Pd4Si (Cmmm)
functional: HSE06
bulk modulus B0: 169 GPa
experiment: Pd4Si (amorphous): bulk modulus 182 GPa (298 K, metallic glass, derived from measured elastic constants)

CaScZn4 (Pmmm), +1% biaxial strain in the (001) plane
functional: r²SCAN
maximum distance from Ca to its first-shell neighbors: 3.372 Å
strain along the (001) plane normal: -0.518 %

Ti2Ba3S7 (I4/mmm)
functional: PBEsol
remark: without LO-TO splitting
ω_max(Γ): 331 cm^-1

BaTeO3 (P21/m)
functional: PBEsol
remark: without LO-TO splitting
ω_max(Γ): 727 cm^-1
experiment: highest zone-centre phonon 750 cm⁻¹ (infrared absorption)

ordered Mg0.8Cd0.2Se (R3m)
functional: r²SCAN
cell length a: 4.233 Å
unit-cell parameter c: 51.80 Å
density ρ: 3.746 g/cm3
nearest-neighbor distance averaged over all atoms: 2.581 Å

ZnHg2PbTe4 (P3m1)
functional: r²SCAN
hole conductivity effective mass (directional harmonic mean): 0.221 m₀

Al5Hf (Cmmm), +1% uniaxial deformation along [001]
functional: PBEsol
remark: without LO-TO splitting
ω_max(Γ): 318 cm^-1

WC-type NbN (P-6m2), +1.5% shear strain between [11-20] and [1-100]
functional: PBEsol
softest optical mode frequency at q = 0 (negative if unstable): 522.5 cm^-1

PdYLiSi (F-43m)
functional: PBEsol
softest optical mode frequency at q = 0 (negative if unstable): 160.1 cm^-1

Na2SnZrSeS3 (Pm)
functional: r²SCAN
highest Γ-point phonon frequency of the simulation cell: 284.4 cm^-1
ΔH_mix relative to Na2SnZrSe4 (P2/m) and Na2SnZrS4 (P2/m): 5.314 meV atom⁻¹

SnCl2 (C2/m), (100) biaxial strain, ε∥ = +2.4%, ε⊥ = 0
functional: HSE06
calculated Eg: 2.81 eV
experiment: unstrained SnCl2 (Pnma): band gap 3.9 eV

TiWVC3 (P3m1), +1% biaxial strain in the (10-10) plane
functional: PBEsol+SOC
electronic DOS in a window of about ±0.2 eV centered on the Fermi energy: 0.494 states/eV per atom

AlMg2GeP (P21/m)
functional: HSE06
remark: doubtful: it includes the strain energy of another functional's geometry
ΔEf: -0.36 eV per atom

Ti3Ir2Pt (P4/mmm), +1.2% biaxial strain in the (001) plane
functional: PET-OMAD-S (machine-learned potential)
softest optical mode frequency at q = 0 (negative if unstable): 58.34 cm^-1

Bi2SrBaO2Te3 (Cm)
functional: PBEsol
remark: doubtful
hole conductivity effective mass (directional harmonic mean): 0.286 m₀

NaZr2BiTe2 (R-3m), at 4.5 GPa
functional: rMS-RPBEl
calculated Eg: 0.00 eV